Calculated properties

CaCdO2 [P4/mmm] (+2.4% biaxial strain in the (001) plane) was studied in GGA-PBE, where its lowest optical phonon frequency at Γ (imaginary shown as negative) equals 116.9 cm⁻¹.
fcc Fe [Fm-3m] was studied in GGA-PBE (remark: not the ground state), where its elastic stiffness coefficient c44 equals 182.0 GPa, its largest single-site spin moment (m_max) equals 1.039 μ_B, its Poisson's ratio (Voigt–Reuss–Hill average) equals 0.229, its longitudinal wave velocity of the polycrystalline aggregate equals 6.710 km s⁻¹, its isotropic aggregate V_S equals 3.979 km s⁻¹ and its θ_D^el equals 598.2 K. Experimentally, Fe (Fm-3m) has a C44 of 77 GPa (γ (fcc), single crystal, 1428 K, adiabatic, approximate) and an ordered moment of 0.7 μB (fcc, for Fe, metastable fcc phase). Experimentally, Fe (Im-3m) has a longitudinal speed of sound of 5.94 km/s (polycrystal), a transverse speed of sound of 3224 m/s (293 K, soft iron) and a Debye temperature of 467 K (bulk Fe, approximate value). Experimentally, Fe (α, Im-3m) has a Poisson's ratio of 0.28 (293 K).
Within GGA-PBE, GeZrO3 [Amm2] is found to have an atomic volume of 15 Å3/atom.
Y5Sb3 [P63/mcm] was studied in WC, where its calculated band gap equals 0.0 eV.
Mg4GeSiO8 [P3m1, No. 156] (using the Mg4SnSiO8 cell parameters) was studied in GGA-PBEsol, where its orientationally averaged effective hole mass (harmonic average) equals 3.971 m_0.
A 2D form of InGaSSe (+2.4% in-plane uniaxial strain perpendicular to the shortest lattice vector) was studied in PBEsol+D3(BJ) (remark: doubtful), where its VBM depth below vacuum equals 6.0 eV.
zinc-blende indium(III) phosphide [F-43m, No. 216] (ε = -3% along [110], all other strain components zero) was studied in GFN1-xTB (tight binding), where its strain-induced change in total energy equals 8.262 meV atom⁻¹ and its tension-positive uniaxial stress equals -3.383 GPa.
Li2BiAsO6 [R3, No. 146] was studied in HSE06@PBE, where its calculated E_g (direct) equals 3.255 eV.